compound, symmetry, case, theory, cell volume per atom [Å^3/atom], measured
Ruddlesden-Popper Sr₂MnO₄, -, -, PBE, 13.1, volume = 12.80 Å³/atom (diffraction)
bcc In, -, -, PBE, 27.7, In (I4/mmm): volume = 26.14 Å³/atom (diffraction)
wurtzite InAs, P6₃mc, -, r²SCAN, 28.5, InAs (F-43m): volume = 27.79 Å³/atom (diffraction)
tetragonal PbZrO₃, P4mm, -, PBEsol, 14.4, "PbZrO3 (Pbam): volume = 14.25 Å³/atom (300 K, diffraction)"
orthorhombic CdSSe₄, Pmn2₁, under uniaxial strain of +0.8% in the [100] direction, PBE+D3(BJ), 31.1, -
erniggliite (Tl₂As₂SnS₆), -, -, optB88-vdW, 26.8, volume = 25.17 Å³/atom (diffraction)
monoclinic MgMnW₂O₈, C2/m, -, PBE+U, 14.8, -
monoclinic BaS₂, C2/c, -, PET-OMAD-S+D3(BJ) (machine-learned potential), 27.2, volume = 29.04 Å³/atom (diffraction)
tetragonal PbHfO₂S, P4/mmm, -, PBE, 17.7, -
beta-Si₃N₄, -, under uniaxial strain of +1% in the [0001] direction, PET-OMat-S (machine-learned potential), 10.7, "unstrained Si3N4 (P63/m): volume = 10.40 Å³/atom (295 K, diffraction)"
monoclinic GeSi₂N₄, Pm, -1.2% equibiaxial strain in (100), PBE, 11.1, -
monoclinic Au₂Cu₃NiSn₂, Pm, -, MACE-MPA-0 (machine-learned potential), 15.9, -
Fe6Co5Ni, Pmmm, -0.8% uniaxial strain along [010], MACE-MPA-0 (machine-learned potential), 11.7, -
monoclinic TeSe, C2, "C2 ordered phase, 100% dissimilar pairs", PBE, 31.6, -
wurtzite AlP, P6₃mc, -, PBEsol, 20.5, -
tetragonal Zr₂SnHfO₈, I4̄2m, -, MACE-MPA-0 (machine-learned potential), 11.7, -
orthorhombic RuVO₄, Cmmm, -0.5% equibiaxial strain in (001), PBEsol, 9.8, -
rhombohedral InAlAsSb, R3m, -, PET-MAD-S 1.6 (machine-learned potential), 28.6, -
AlB3N4, Imm2, at 2 GPa, GFN1-xTB (tight binding), 10.3, -
rock-salt ScN, Fm3̄m, -1% equibiaxial strain in (001), PBEsol, 11.0, unstrained ScN (Fm-3m): volume = 10.94 Å³/atom (diffraction)
monoclinic In₂Ga₃AlN₆, Pm, -1.5% equibiaxial strain in (001), PBE, 12.7, -
cubic ordered InAs₀.₇₅P₀.₂₅, P4̄3m, -, GFN1-xTB (tight binding), 27.7, -
monoclinic ordered Cd₀.₂₅Zn₀.₇₅O, Cm, under uniaxial strain of +2% in the [100] direction, PBE, 13.6, -
rhombohedral AgCrS₂, R3m, -1% equibiaxial strain in (0001), PBE+U, 18.8, unstrained AgCrS2 (R3m): volume = 18.11 Å³/atom (diffraction)